DFT results

Crystal  Space group  System  Functional  Remark  Result  lab value
SnGe4SSe4  R3m  -  SevenNet-l3i5 (machine-learned potential)  without LO-TO splitting  highest-frequency Γ mode without LO–TO splitting 255 1/cm  -
Sn3ZrSe8  P-3m1, No. 164  -  SOGGA  doubtful: it includes the strain energy of another functional's geometry  enthalpy of formation -0.60 eV/atom  -
InAl3As2Sb2  R3m, No. 160  at a pressure of 1.5 GPa  PBEsol  -  mean atomic volume 26.6 Å³/atom  -
PtMn  Pm-3m, No. 221  in the unit cell of NiMn  HSE06  -  computed electronic band gap 0.00 eV  unstrained PtMn (P4/mmm): band gap 0 eV (metallic, no gap)